Calculated properties

Q: What does HSE give for NpRh₂Ge₂ (space group No. 139) (+1.5% uniaxial strain along [001])?
A: The calculated band gap Eg is 0.00 eV.

Q: What does PBE0 give for C17H22B10 (space group P-1) (at 1 GPa)?
A: The calculated band gap Eg is 3.33 eV.

Task: estimate the rSCAN result for 2H-CuAlO2 (space group P63/mmc).
Answer: calculated band gap Eg 2.26 eV

Q: What does GGA-PBEsol give for Rb₂LiCdF₆ (space group No. 225) (+1% biaxial strain in the (001) plane, other dimensions held)?
A: The calculated band gap Eg is 0.00 eV.

Q: What does TPSS give for Rb₃ClBr₂ (space group No. 164)?
A: The calculated band gap Eg is 4.80 eV.

Task: estimate the HSE12 result for chalcopyrite silver aluminum sulfide (space group No. 122).
Answer: calculated band gap Eg 3.56 eV
In experiments on it, the band gap is 3.19 eV (single crystal, 300 K, thermoreflectance).

Q: What does evGW0@PBEsol give for ordered GeSe₀.₂₅Te₀.₇₅ (space group No. 8)?
A: The calculated band gap Eg is 0.48 eV.

Task: estimate the DFT-LDA result for O (space group I4/mmm).
Answer: calculated band gap Eg 0.00 eV

Task: estimate the HSE result for Al₂S₃ (aluminum sulfide) (space group No. 15).
Answer: calculated band gap Eg 1.78 eV
When Al2S3 (P61) is measured, the band gap is 4.1 eV.

Q: What does r2SCAN-L give for ordered NbMo₀.₅W₀.₅S₃Se (space group No. 1)?
A: The calculated band gap Eg is 0.00 eV.

Task: estimate the PBEsol+DMFT result for Ir₃Ni₃Cd₂ (space group No. 47).
Answer: calculated band gap Eg 0.00 eV

Task: estimate the PBEsol+SOC result for Ba₃OsSb₂O₆ (space group No. 164).
Answer: calculated band gap Eg 0.00 eV

Q: What does DFT-LDA give for PtCoNi₂Si₈ (space group No. 166) (at 6 GPa)?
A: The calculated band gap Eg is 0.00 eV.

Q: What does HSE give for PdPbF₆ (space group No. 166)?
A: The calculated band gap Eg is 3.43 eV.

Q: What does r²SCAN give for Ti₂Ta₂N₃ (space group No. 139) (on the lattice of Ti2W2N3)?
A: The calculated band gap Eg is 0.00 eV.

Q: What does r²SCAN give for BaIrRhO6 (space group P312)?
A: The calculated band gap Eg is 0.00 eV.

Task: estimate the HSE result for Cs₂PbF₂Br₂Cl₂ (space group No. 69).
Answer: calculated band gap Eg 2.75 eV

Task: estimate the PBEsol+DMFT result for TaVSi2As2 (space group P4mm) (+2.4% biaxial strain in the (110) plane).
Answer: calculated band gap Eg 0.00 eV

Task: estimate the DD-PBE0 result for YAP (yttrium orthoaluminate) (+2% biaxial strain in the (100) plane).
Answer: calculated band gap Eg 7.77 eV

Q: What does r2SCANh give for NaAcPb₂S₄ (space group No. 22)?
A: The calculated band gap Eg is 1.85 eV.

Q: What does r²SCAN give for Co₂PtNi₃ (space group No. 156) (-3.6% biaxial strain in the (0001) plane, other dimensions held)?
A: The calculated band gap Eg is 0.00 eV.

Q: What does HSE give for Sc₃As₂Bi (space group No. 194)?
A: The calculated band gap Eg is 0.00 eV.

Task: estimate the HSE result for Mn₅Ru (space group No. 38) (remark: doubtful: it relaxed to a cell whose proportions differ from the given one's by over 8%).
Answer: calculated band gap Eg 0.00 eV

Task: estimate the GGA-PBEsol result for NbIr₂ (space group No. 227).
Answer: calculated band gap Eg 0.00 eV